Computed values

Sc2GaAlN4 (space group I-4), +2.4% biaxial strain in the (001) plane
functional: BEEF-vdW
computed smallest direct gap: 3.100 eV

2H-WSe2 (space group P63/mmc), -3% uniaxial strain along [0001]
functional: DFT (LDA)
volume per atom: 19.0 Å³/atom
lab value: unstrained WSe2 (P63/mmc): volume 20.15 Å³/atom (diffraction)

Cd3Zn3SeTe5 (space group P3m1), at 2 GPa
functional: DFT (r2SCAN)
computed band gap: 0.76 eV

ScAgSe2 (space group P-3m1), at 2 GPa
functional: DFT-PBEsol
volume per atom: 20.3 Å³/atom